Simulation summary

formula, space group, system, theory, remark, result, experiment
Au3Rb2, "Immm, #71", -, r2SCAN+rVV10, -, volume 28 Å³/atom, volume = 28.51 Å³/atom (diffraction)
CuRh2Zr, "Fm-3m, #225", -, r2SCAN, -, energy of formation -0.6 eV/atom, -
CdTbKTe3, "Cmcm, #63", -, r2SCAN+rVV10, -, shear modulus 11 GPa; Young's modulus 29 GPa, -
ordered W0.625Mo0.375, "P4/mmm, #123", -, r2SCAN, -, energy of formation 0.0 eV/atom, -
Pd4LaSb2, "P42/mnm, #136", (2 0 1) surface, r2SCAN, -, work function 4.1 eV, -
cubic thallium(III) oxide, -, (1 1 1) surface, r2SCAN+rVV10, -, surface energy 0.8 J/m2, -
BeMoTaB, "Amm2, #38", -, r2SCAN, -, density 10.85 g/cm³; energy above competing phases 14 meV/atom; cohesive energy 6.49 eV/atom; states at Fermi level 0.13 per eV per atom, -
Co3AlO6, R3, -, r2SCAN+U, -, shear modulus 168 GPa; Young's modulus 417 GPa, -
Ga2Sr2O5, "Pbca, #61", -, HSE06, -, volume 14 Å³/atom, -
GdWO4Br (gadolinium bromotungstate), "P-1, #2", -, "r2SCAN+U with the gap of HSE06, with independent particles", -, film's extinction coefficient k at 248 nm 0.14; film's refractive index n at 248 nm 2.38, -
Hf2CBi, R-3m, -, r2SCAN, -, density 13.06 g/cm³; energy above competing phases 74 meV/atom; cohesive energy 6.27 eV/atom; states at Fermi level 0.49 per eV per atom, -
Sc2Ti2O7, C2/m, -, r2SCANh, -, "electronic permittivity 4.06; lowest optical vibration at Γ 107 cm⁻¹; highest vibration at Γ, with the longitudinal shift 1014 cm⁻¹", -
AlZn7Sr2, "P-4m2, #115", -, r2SCAN, -, net moment 0.0 μB/atom, -
Pt4Y, "Imma, #74", gap: HSE06, "Meep, on r2SCAN", -, mask's difference in best focus between two pitches 8.0 nm; contrast of the mask's dense lines 94.1 %, -
RhNi2Sc8, "C2/m, #12", -, r2SCAN, -, net moment 0.0 μB/atom, -
SnTi3Ca4Si4O20, "P-1, #2", (1 1 -2) surface, r2SCAN, -, surface energy 0.8 J/m2, -
Zn2CdMg2S5, "I-4m2, #119", -, DD-r2SCANH with spin-orbit coupling, -, calculated band gap 4.1 eV, -
corundum-type indium oxide, "R-3c, #167", -, r2SCAN+rVV10, -, energy of formation -1.9 eV/atom, "formation enthalpy = -925.92 kJ/mol (α, 298 K)"
La2BaO2, "I4/mmm, #139", -, PBEsol, -, volume 32 Å³/atom, -
LaLuP2O8, "I-4m2, #119", -, r2SCAN, -, lattice thermal conductivity along a at 300 K by the Boltzmann equation in r2SCAN 4.89 W/(m K); lattice thermal conductivity along b at 300 K by the Boltzmann equation in r2SCAN 4.89 W/(m K); lattice thermal conductivity along c at 300 K by the Boltzmann equation in r2SCAN 5.83 W/(m K); free path beyond which half of the heat is carried at 300 K by the Boltzmann equation in r2SCAN 22.0 nm; mean lattice thermal conductivity with one isotope of each element at 300 K by the Boltzmann equation in r2SCAN 5.22 W/(m K); share of the heat-carrying phonons' scattering that is by four-phonon collisions at 300 K by the Boltzmann equation in r2SCAN 7.6 %, -
Y3Sc2Ge3, P63/mcm, -, r2SCAN, -, density 5.19 g/cm³; energy above competing phases 2 meV/atom; cohesive energy 4.93 eV/atom; states at Fermi level 0.48 per eV per atom, -
marcasite-type RuP2, Pnnm, -, HSE06, -, lattice thermal conductivity in its best direction at 300 K by the Boltzmann equation in HSE06 57.75 W/(m K); rise in the lattice thermal conductivity in HSE06 at 300 K with one isotope of each element 10.4 %, -
NiMgP4O12, "C2/c, #15", -, r2SCAN+U, -, calculated least direct gap 4.89 eV, -
MgTi3N4, Pm-3m, -, r2SCAN, -, bulk modulus 270 GPa, -
Mn2Y2O7, "Fd-3m, #227", (2 1 1) surface, r2SCAN+U, -, ionization energy 5.5 eV, -
cubic cadmium sulfide, "F-43m, #216", -, r2SCAN, -, energy of formation -0.8 eV/atom, "formation enthalpy = -147.6 kJ/mol (powder, 298 K, oxide melt drop solution calorimetry)"
TmBi2O4Cl, P4/mmm, -, HSE06, 4f levels left out, calculated least direct gap 2.67 eV, -
BiVO4 (bismuth vanadate), "Pnna, #52", -, DD-r2SCANH with spin-orbit coupling, -, calculated band gap 3.5 eV, -
Al4CdAs4S, "Imm2, #44", -, HSE06, -, calculated band gap 2.4 eV, -
CdAg2GeS4, "I-4, #82", -, r2SCAN+rVV10, -, energy of formation -0.4 eV/atom, -
GaMg2AgSe4, "I-42m, #121", -, Boltzmann equation in r2SCAN, -, "share of the lattice thermal conductivity that is tunnelling between modes at 300 K by the Boltzmann equation in r2SCAN 3.72 %; ratio of the best direction's lattice thermal conductivity to the worst's at 300 K by the Boltzmann equation in r2SCAN 1.05; lattice thermal conductivity in its worst direction at 300 K by the Boltzmann equation in r2SCAN 2.44 W/(m K); mean width of the phonons, as a share of their frequency, in r2SCAN at 300 K 1.9 %; mean lattice thermal conductivity at 300 K by the Boltzmann equation in r2SCAN 2.52 W/(m K)", -
MnGa2S4 (manganese thiogallate), "I-4, #82", -, HSE06, -, free path beyond which half of the heat is carried at 300 K by the Boltzmann equation in HSE06 126.0 nm; share of the heat-carrying phonons' scattering that is by four-phonon collisions at 300 K by the Boltzmann equation in HSE06 9.9 %; share of the lattice thermal conductivity in HSE06 at 300 K that is left in grains of 50 nm 32.9 %, -